{"formula": "V4NbC4", "sg": "I4/m", "xc": "PBEsol", "lowest zone-center optical phonon frequency (negative if imaginary) [cm⁻¹]": 151.6}
{"formula": "KNa3Cu2As2", "sg": "#6", "xc": "PET-OMat-S (machine-learned potential)", "Hill-averaged shear modulus GH [GPa]": 13.88, "Young's modulus (Voigt–Reuss–Hill average) [GPa]": 35.62, "max. Γ phonon freq. (computed cell) [cm⁻¹]": 278.3, "energy of mixing ΔE_mix (reference states: Na2CuAs and K2CuAs, both in space group Cmcm) [meV per atom]": 21.41, "Hill-averaged Poisson ratio": 0.283, "polycrystalline longitudinal sound velocity [km s⁻¹]": 3.650}
{"formula": "ZnAl2SnO6", "sg": "#146", "xc": "MACE-MPA-0 (machine-learned potential)", "formation energy from the elements [eV per atom]": -2.4}
{"formula": "Ga4P2AsSb", "sg": "#156", "case": "uniaxial [1-100] strain of +1%", "xc": "CAM-B3LYP", "V/N [Å³ per atom]": 23}
{"formula": "Zr2Cu2Si2AsP", "sg": "#99", "xc": "r2SCAN-L", "formation energy from the elements [eV per atom]": -0.7}
{"formula": "Rh4AgLi", "sg": "#47", "case": "+3.6% shear deformation between [010] and [001]", "xc": "MACE-MPA-0 (machine-learned potential)", "remark": "without LO-TO splitting", "highest optical phonon frequency at Γ [cm⁻¹]": 445}
{"formula": "Li3TaO4", "sg": "I-42m", "case": "on the lattice of Li3VO4", "xc": "r²SCAN", "lowest zone-center optical phonon frequency (negative if imaginary) [cm⁻¹]": 253.9, "ε∞ (isotropic average)": 3.058, "directionally averaged long-wavelength refractive index": 1.749, "signed birefringence (nε − nω)": -0.013}
{"formula": "Hf2TiVN", "sg": "#123", "xc": "PBEsol", "bulk modulus K [GPa]": 177}
{"formula": "CuCoS2", "sg": "P21/m", "xc": "r²SCAN", "remark": "doubtful", "average electron effective mass [m_e]": 0.50}
{"formula": "Mn2RhIn", "sg": "#216", "xc": "r²SCAN", "remark": "not the ground state", "V/N [Å³ per atom]": 16}
{"formula": "antiperovskite Co3InN", "xc": "PBEsol", "magnetic moment [Bohr magnetons per atom]": 0.5}
{"formula": "Y2PdAg", "sg": "#123", "xc": "r²SCAN", "lowest zone-center optical phonon frequency (negative if imaginary) [cm⁻¹]": 81.27}
{"formula": "Ti2BN", "sg": "#63", "xc": "BLYP", "electronic DOS in a window of about ±0.2 eV centered on the Fermi energy [states/eV per atom]": 0.376}
{"formula": "CaMgAsBr", "sg": "#129", "xc": "optB88-vdW", "average electron effective mass [m_e]": 0.26}
{"formula": "A15 V3Ga", "sg": "#223", "case": "+5.4% shear deformation between [110] and [001]", "xc": "HISS", "calculated E_gap [eV]": 0.0, "observed": "unstrained V3Ga (Pm-3n): band gap 0 eV (a metal, no gap)"}
{"formula": "TiAl5", "sg": "#38", "xc": "PBEsol", "electron-phonon coupling constant λ": 0.398, "average distance an electron travels between collisions at 300 K [nm]": 7.599}